We ran HSE06 hybrid DFT on orthorhombic SrPtO3 (Imma, #74) (+2% (100) biaxial strain) and found that its volume per atom is 13 Å3/atom.

We ran PBEsol+D3(BJ) on tetragonal ordered Ga0.5Al0.5P (P-4m2, #115) (4.5 GPa) and found that its volume per atom is 19 Å3/atom.

We ran r2SCAN meta-GGA on orthorhombic ordered In0.25Al0.75P0.75As0.25 (Amm2, #38) and found that its volume per atom is 22 Å3/atom.

We ran GGA-PBEsol on hexagonal FrScTe2 (P63/mmc, #194) and found that its volume per atom is 35 Å3/atom.

We ran HSE12+SOC on trigonal HfNb2TaN4 (P3m1, #156) and found that its volume per atom is 11 Å3/atom.

We ran GGA-PBEsol on cubic Hf3TaN (Pm-3m, #221) and found that its volume per atom is 17 Å3/atom.

We ran GGA-PBEsol on GaAl3Sb3As (Pmm2) and found that its volume per atom is 27 Å3/atom.

When rhombohedral KTlI2 (R3m, #160) (uniaxial [11-20] strain of +1.5%) is calculated with GGA-PBEsol, the volume per atom is 42 Å3/atom.

We ran HSE06 hybrid DFT on orthorhombic Nb3C (Cmcm, #63) and found that its volume per atom is 14 Å3/atom.

When zinc-blende CdSe (F-43m) is calculated with WC, the volume per atom is 28 Å3/atom. As measured, CdSe (P63mc) has a volume of 28.05 Å³/atom (diffraction).

When monoclinic ordered Cs0.25Rb0.25K0.5CdAs (C2/m, #12) (uniaxial [001] strain of +1.2%) is calculated with MACE-MPA-0 (machine-learned potential), the volume per atom is 33 Å3/atom.

We ran HSE06 hybrid DFT on tetragonal AgAuCu2Sn8 (I4/mmm, #139) and found that its volume per atom is 24 Å3/atom.

When orthorhombic Ba2PdPtGe6 (Amm2, #38) is calculated with MACE-MPA-0 (machine-learned potential), the volume per atom is 22 Å3/atom.

When monoclinic ordered InP0.4As0.6 (Cm, #8) is calculated with r2SCAN meta-GGA, the volume per atom is 27 Å3/atom.

We ran r2SCAN meta-GGA on hexagonal ZrMgSi (P-6m2, #187) and found that its volume per atom is 19 Å3/atom.

When hexagonal MoN2 (P63/mmc, #194) (uniaxial [11-20] strain of +1.2%) is calculated with PET-OMAD-S (machine-learned potential), the volume per atom is 9 Å3/atom.

When tetragonal ordered In0.4Ga0.2Al0.4N (I-4m2, #119) is calculated with PET-OMAD-S (machine-learned potential), the volume per atom is 13 Å3/atom.

We ran rMS-RPBEl on tetragonal Ti2ZnAl (P4/mmm, #123) and found that its volume per atom is 16 Å3/atom.

We ran HSE06 hybrid DFT on orthorhombic Zr4CN (Cmmm, #65) and found that its volume per atom is 16 Å3/atom.

When trigonal YBiO2S (P3m1, #156) is calculated with PET-OMAD-S (machine-learned potential), the volume per atom is 17 Å3/atom.

We ran BEEF-vdW on tetragonal ordered In0.5Al0.5Ge (P4/mmm, #123) and found that its volume per atom is 22 Å3/atom.

We ran DFT-LDA on rhombohedral ordered Cd0.2Hg0.6Zn0.2S (R3m, #160) (0.5 GPa) and found that its volume per atom is 23 Å3/atom.

When hexagonal CaNi2Ga (P63/mmc, #194) is calculated with GGA-PBEsol, the volume per atom is 17 Å3/atom.

When tetragonal SrRu2GeAs (I4mm, #107) is calculated with HSE06 hybrid DFT, the volume per atom is 19 Å3/atom.